First-principles data

Compound & Space group & Case & Functional & Remark & Result & measured \\
\hline
orthorhombic BeHg$_{2}$Se$_{2}$Te & Imm2 & - & r2SCAN meta-GGA & - & mean electron effective mass 0.06 m_e & - \\
HfSeH2 & R3m & - & GW (G0W0@HSE06) & - & calculated band gap 1.51 eV & - \\
monoclinic PbSnSSe & P2/m & +1.6% biaxial strain in the (010) plane, other dimensions held & MACE-MPA-0 (machine-learned potential) & without LO-TO splitting & highest zone-center phonon frequency 191 cm-1 & - \\
monoclinic BiBr$_{3}$ (bismuth bromide) & C2/m & - & vdW-DF2 & without LO-TO splitting & highest zone-center phonon frequency 148 cm-1 & - \\
cubic intermetallic MoZn$_{3}$ & Pm$\bar{3}$m & - & optB88-vdW & - & density of states within about 0.2 eV of the Fermi level 0.244 states/eV per atom; mean Fermi velocity 4.933 10⁵ m/s & - \\
orthorhombic ZrSi$_{2}$C$_{3}$ & Imm2 & - & DFT-LDA & - & hole mass (harmonic mean over directions) 0.795 m_e & - \\
tetragonal titanium tantalum antimonide Ti$_{2}$TaSb & P4/mmm & - & DFT (PBEsol) & - & density of states within about 0.2 eV of the Fermi level 0.706 states/eV per atom; mean Fermi velocity 3.461 10⁵ m/s; shear modulus (Hill average) 80.27 GPa; Young's modulus (Hill average) 204.1 GPa; elastic constant C11 227.5 GPa; elastic constant C12 120.4 GPa & - \\
cubic PtTe$_{2}$ (platinum ditelluride) & Pa$\bar{3}$ & - & SOGGA & - & volume 23.4 Å³/atom & PtTe2 (P-3m1): volume 24.43 Å³/atom (diffraction) \\
tetragonal Pb$_{4}$CGe$_{3}$ & P$\bar{4}$m2 & - & vdW-DF3-opt2 & - & volume 28.4 Å³/atom & - \\
trigonal NiRe$_{2}$O$_{8}$ (nickel perrhenate) & P$\bar{3}$m1 & - & DFT (PBEsol) & - & hole mass (harmonic mean over directions) 3.299 m_e; largest spin moment on one atom 1.609 μB & - \\
Zr3W & Immm & on the lattice of Ta3W & WC & - & density of states within about 0.2 eV of the Fermi level 1.213 states/eV per atom; mean Fermi velocity 4.093 10⁵ m/s & - \\
rhombohedral titanium palladium nitride Ti$_{2}$PdN & R$\bar{3}$m & - & DFT (PBEsol) & doubtful & Drude plasma energy (along c) 2.518 eV; resistivity times mean free path, ρλ (along c) 27.79 10⁻¹⁶ Ω m² & - \\
β-molybdenum digermanide & I4/mmm & +1.6% uniaxial strain along [001], other dimensions held & DFT (PBEsol) & - & density of states within about 0.2 eV of the Fermi level 0.275 states/eV per atom; mean Fermi velocity 3.926 10⁵ m/s; energy relative to the unstrained cell 4.006 meV/atom; uniaxial stress, positive in tension 5.283 GPa & - \\
monoclinic Sr$_{2}$ZnO$_{2}$Br$_{2}$ & C2/m & +0.5% biaxial strain in the (100) plane & DFT-LDA & - & energy relative to the unstrained cell 0.262 meV/atom; mean in-plane stress, positive in tension 0.400 GPa & - \\
orthorhombic Pb$_{3}$Hg$_{3}$SeTe$_{5}$ & Pmm2 & - & r2SCAN meta-GGA & - & formation energy -0.22 eV/atom & - \\
monoclinic BeCdGeS2O2 & #5 & - & DFT (PBEsol) & - & bulk modulus 68 GPa & - \\